DFT results

Si6CGe5 (space group P3m1), +3% biaxial strain in the (0001) plane, other dimensions held
functional: PET-MAD-S 1.6 (machine-learned potential)
strain energy: 21.08 meV atom⁻¹
mean in-plane stress σ∥ (positive = tensile): 5.432 GPa

In2PAs (space group P-4m2, no. 115)
functional: PBEsol+D3(BJ)-ATM
remark: without LO-TO splitting
highest-frequency Γ mode without LO–TO splitting: 308 cm⁻¹

B2NP (space group P3m1, no. 156), under 6 GPa
functional: r2SCAN+D3(BJ)
(V − V0)/V0: -7.914 %

β-quartz GeO2 (space group P6222)
functional: GGA-PBEsol
volume: 16.7 Å^3/atom
experiment: GeO2 (P42/mnm): volume = 9.26 Å³/atom (diffraction)

cubic BaTiO3
functional: BLYP
Hill-averaged shear modulus GH: 98.86 GPa
Hill Young's modulus EH: 244.1 GPa
elastic stiffness constant C11: 259.6 GPa
elastic stiffness constant C12: 99.84 GPa
elastic stiffness constant C44: 114.0 GPa
experiment: Young's modulus = 120 GPa (cubic, ceramic, above Tc), C11 = 214 GPa (cubic), C12 = 140 GPa (cubic), C44 = 108 GPa (cubic, single crystal, paraelectric phase); BaTiO3 (P4mm): shear modulus = 38 GPa (ceramic, 298 K, about 99% dense, ultrasonic)

D022 TiAl3 (space group I4/mmm)
functional: GGA-PBEsol
enthalpy of formation: -0.41 eV/atom
experiment: formation enthalpy = -142.26 kJ/mol (298 K)

ZrPtSe4 (space group P2/c, no. 13)
functional: PBE+D3(BJ)
remark: without LO-TO splitting
highest-frequency Γ mode without LO–TO splitting: 259 cm⁻¹

CoAuSi2As2 (space group R3m, no. 160)
functional: GGA-PBEsol
enthalpy of formation: -0.02 eV/atom

Ga2AlN3 (space group Imm2, no. 44), +2% strain along the [010] axis, no transverse cell relaxation
functional: GGA-PBEsol
remark: without LO-TO splitting
highest-frequency Γ mode without LO–TO splitting: 672 cm⁻¹

Mg3ZnO4 (space group Cmmm, no. 65), (001) biaxial strain, ε = -1%
functional: rigid-ion Morse (force field)
volume: 9.3 Å^3/atom

LaYAl2O6 (space group P-3m1, no. 164)
functional: HSE06@PBE
calculated smallest valence-to-conduction band gap at the same k-point: 5.285 eV

In2AlGaAs3Sb (space group Amm2, no. 38), ordering with Amm2 symmetry, 100% of pairs unlike
functional: PET-MAD-S 1.6 (machine-learned potential)
enthalpy of formation: -0.36 eV/atom

LaFe2BiO6 (space group R32, no. 155)
functional: CHGNet 0.3.0 (machine-learned potential)
elastic stiffness constant C44: 40.42 GPa
Poisson's ratio (Hill): 0.342
vL (polycrystal): 5.030 km s⁻¹
transverse wave speed cT in a polycrystalline solid: 2.464 km s⁻¹
θD from elastic constants: 356.0 K

Ba3ZrTi2O9 (space group P4mm, no. 99), uniaxial strain ε = +1% along [001]
functional: r²SCAN
remark: doubtful
d_min(O–first shell): 1.863 angstrom
distance from oxygen to the furthest atom in its first coordination sphere: 2.124 angstrom

Cu2GaAlO4 (space group P-3m1, no. 164), uniaxial strain ε = -1% along [11-20]
functional: GGA-PBEsol
strain energy: 0.856 meV atom⁻¹
tension-positive uniaxial stress: -2.380 GPa

In2TeS (space group Fmmm, no. 69), (100) biaxial strain, ε = -1%
functional: r²SCAN
a-axis lattice constant: 7.014 angstrom
unit-cell edge length b: 11.63 angstrom
lattice constant c: 11.65 angstrom
D_calc: 5.439 g/cm³
average nearest-neighbor distance ⟨dNN⟩: 2.830 angstrom
d_min(S–first shell): 2.505 angstrom